Lattice constant a, by material and method

### FeSi-type CrSi
| source | value | notes |
|---|---|---|
| PBE | 4.593 Å | calculated |
| RPBE | 4.627 Å | calculated |
| PBEsol | 4.548 Å | calculated |
| r2SCAN | 4.558 Å | calculated |
| PBE0 | 4.654 Å | calculated |
| measured | 4.62 Å | B20 (FeSi type) |
| measured | 4.629 Å | B20 (FeSi type), X-ray diffraction |

### scheelite-type EuMoO4
| source | value | notes |
|---|---|---|
| PBEsol | 5.291 Å | calculated |
| measured | 5.391 Å | single crystal, 296 K, single-crystal X-ray diffraction |

### tetragonal YOF
| source | value | notes |
|---|---|---|
| HSE06 | 3.831 Å | calculated |
| PBEsol | 3.811 Å | calculated |
| r2SCAN | 3.833 Å | calculated |
| measured | 3.938 Å | γ, tetragonal, stabilised by excess fluoride |

### SrSnF6 (Fm-3m)
| source | value | notes |
|---|---|---|
| r2SCAN | 8.756 Å | calculated |
| HSE06 | 8.768 Å | calculated |
| measured | 8.594 Å | ordered ReO3 type, cubic, form listed for 953 K and below |

### Nb5Si3 (I4/mcm)
| source | value | notes |
|---|---|---|
| PBEsol | 6.548 Å | calculated |
| HSE06 | 6.552 Å | calculated |
| PBE | 6.598 Å | calculated |
| PBE0 | 6.548 Å | calculated |
| LDA | 6.512 Å | calculated |
| measured | 6.57 Å | α, tetragonal |

### ThPb (I41/amd)
| source | value | notes |
|---|---|---|
| r2SCAN | 4.683 Å | calculated |
| measured | 4.545 Å | diffraction |

### AgBiCr2O8 (I-4)
| source | value | notes |
|---|---|---|
| r2SCAN | 5.07 Å | calculated |
| PBEsol | 5.042 Å | calculated |
| PBE | 5.129 Å | calculated |
| measured | 5.106 Å | diffraction |

### ilmenite-type MgSnO3
| source | value | notes |
|---|---|---|
| HSE06 | 5.256 Å | calculated |
| LDA | 5.234 Å | calculated |
| PBEsol | 5.279 Å | calculated |
| PBE | 5.329 Å | calculated |
| r2SCAN | 5.266 Å | calculated |
| measured | 5.25 Å | ilmenite, X-ray diffraction |
| measured | 5.234 Å | rhombohedral |

### NiAs-type CrSb
| source | value | notes |
|---|---|---|
| LDA | 3.896 Å | calculated |
| PBEsol | 3.946 Å | calculated |
| PBE | 4.016 Å | calculated |
| measured | 4.127 Å | NiAs type, 298 K |
| measured | 4.108 Å | NiAs type, Cr-rich, alloy with 45.7 at.% Sb |
| measured | 4.127 Å | powder X-ray diffraction |
| measured | 4.12 Å | NiAs type (B8) |

### UAuSb2 (P4/nmm)
| source | value | notes |
|---|---|---|
| PBEsol | 4.346 Å | calculated |
| measured | 4.375 Å | - |

### rhombohedral NdAlO3
| source | value | notes |
|---|---|---|
| r2SCAN | 5.335 Å | calculated |
| LDA | 5.277 Å | calculated |
| r²SCAN+D4 | 5.323 Å | calculated |
| r²SCAN+rVV10 | 5.321 Å | calculated |
| PBE0 | 5.328 Å | calculated |
| measured | 5.322 Å | - |
| measured | 5.339 Å | diffraction |
| measured | 5.339 Å | trigonal |

### zinc-blende HgSe (F-43m)
| source | value | notes |
|---|---|---|
| PBE | 6.264 Å | calculated |
| LDA | 6.072 Å | calculated |
| revTPSS | 6.196 Å | calculated |
| HSE06 | 6.176 Å | calculated |
| r2SCAN | 6.192 Å | calculated |
| measured | 6.08 Å | - |

### Dy3Co11B4 (P6/mmm)
| source | value | notes |
|---|---|---|
| PBE | 5.024 Å | calculated |
| measured | 5.048 Å | Ce3Co11B4 type, 298 K |

### L12 TiAl3 (Pm-3m)
| source | value | notes |
|---|---|---|
| r2SCAN | 3.956 Å | calculated |
| PBEsol | 3.949 Å | calculated |
| PBE | 3.979 Å | calculated |
| measured | 4.001 Å | metastable L1_2, AuCu3 type, made by mechanical alloying |
| measured | 3.967 Å | metastable L1_2, AuCu3 type, made by mechanical alloying |
| measured | 3.972 Å | metastable L1_2, AuCu3 type, made by splat cooling |

### NdCo9Si4 (I4/mcm)
| source | value | notes |
|---|---|---|
| PBE | 7.734 Å | calculated |
| measured | 7.788 Å | tetragonal derivative of NaZn13 type, x-ray diffraction |

### rock-salt RbH
| source | value | notes |
|---|---|---|
| HSE06 | 6.009 Å | calculated |
| PBE0 | 6.017 Å | calculated |
| PBE | 6.03 Å | calculated |
| r2SCAN | 6.004 Å | calculated |
| vdW-DF3-opt2 | 5.93 Å | calculated |
| measured | 6.05 Å | powder, 300 K |
| measured | 6.037 Å | X-ray diffraction |
| measured | 6.049 Å | B1 |